{"formula": "PbBiSbO6", "sg": "P312", "xc": "SCAN", "average volume per atom [A^3/atom]": 15.3}
{"formula": "B2TeSeS2", "sg": "P-1", "xc": "HSE06+D3", "average volume per atom [A^3/atom]": 26.4}
{"formula": "ScNiSn", "sg": "Pnma", "xc": "DFT (PBEsol)", "average volume per atom [A^3/atom]": 17.6, "measured": "volume 18.03 Å³/atom (diffraction)"}
{"formula": "Hg2ZnO3", "sg": "Cmc21", "xc": "r2SCAN meta-GGA", "average volume per atom [A^3/atom]": 15.4}